{"compound": "diindium pentatelluride(I)", "method": "LDA", "remark": "doubtful", "hole mass (harmonic mean over directions) [m_e]": 1.223}
{"compound": "CaCu2SiSe4", "space_group": "I-42m", "method": "PBEsol", "formation energy [eV per atom]": -0.67}
{"compound": "yttrium monochloride (YCl)", "space_group": "R3̄m, no. 166", "method": "LDA", "remark": "doubtful: a missing or small moment may come from starting with too little spin, or none", "density of states within about 0.2 eV of the Fermi level [states/eV per atom]": 1.824, "mean Fermi velocity [10⁵ m/s]": 0.768}
{"compound": "BaIr₂Co", "space_group": "R3m, no. 160", "method": "HSE06", "formation energy [eV per atom]": -0.21}
{"compound": "indium(III) telluride (In₂Te₃)", "space_group": "P2₁/m, no. 11", "system": "constrained to the Sc₂Te₃ lattice", "method": "HSE06", "calculated smallest direct gap [eV]": 0.717, "measured": "unstrained In2Te3 (F-43m): smallest direct gap 1.14 eV (298 K)"}
{"compound": "Na₂ZnSiS₂Se₂", "space_group": "Fmm2, no. 42", "method": "rSCAN", "calculated band gap [eV]": 1.53}
{"compound": "CaLa₂CoNi", "space_group": "Pm, no. 6", "method": "MACE-MPA-0 (machine-learned potential)", "volume [Å³ per atom]": 26.3}
{"compound": "moganite (silica)", "space_group": "C2/c, no. 15", "system": "+0.5% (010) biaxial strain", "method": "r2SCAN", "calculated band gap [eV]": 6.55, "measured": "unstrained SiO2 (α-quartz, P3121): band gap 8.9 eV"}
{"compound": "Hf₃V₃C₂N₄", "space_group": "P3m1, no. 156", "system": "constrained to the Ti₃V₃C₂N₄ lattice", "method": "r²SCAN+SOC", "density of states within about 0.4 eV of the Fermi level [states/eV per atom]": 0.399}
{"compound": "Li₂SnI₆", "space_group": "R3̄, no. 148", "method": "vdW-DF3-opt2", "remark": "without LO-TO splitting", "highest zone-center phonon frequency [cm⁻¹]": 238}
{"compound": "ZrVAl₂", "space_group": "I4/mmm, no. 139", "system": "constrained to the TiVAl₂ lattice", "method": "HSE06", "lowest optical phonon at the zone centre (negative if imaginary) [cm⁻¹]": 48.73}
{"compound": "BaSr₃Ni₄Si₄", "space_group": "I4mm, no. 107", "system": "+2.25% (100) biaxial strain", "method": "HSEsol", "remark": "doubtful", "energy relative to the unstrained cell [meV/atom]": 5.144}
{"compound": "HfZrSi₂O₈", "space_group": "I4̄, no. 82", "system": "+2.4% (001) biaxial strain", "method": "PBEsol", "remark": "without LO-TO splitting", "highest zone-center phonon frequency [cm⁻¹]": 827, "measured": "unstrained HfZrSi2O8 (alloy, I41/amd): highest zone-centre phonon 1014 cm⁻¹ (Raman spectroscopy)"}
{"compound": "BaCdO₂", "space_group": "P3₁21, no. 152", "method": "PBEsol0", "lowest optical phonon at the zone centre (negative if imaginary) [cm⁻¹]": 24.93}
{"compound": "CaF2-type nickel disilicide", "method": "PBEsol", "resistivity at 300 K [μΩ cm]": 10.9, "measured": "resistivity 50 μΩ cm (approximate value, silicide formed at 750 C)"}
{"compound": "HgMgS₂", "space_group": "P3m1, no. 156", "method": "PBEsol", "elastic Debye temperature [K]": 209.2}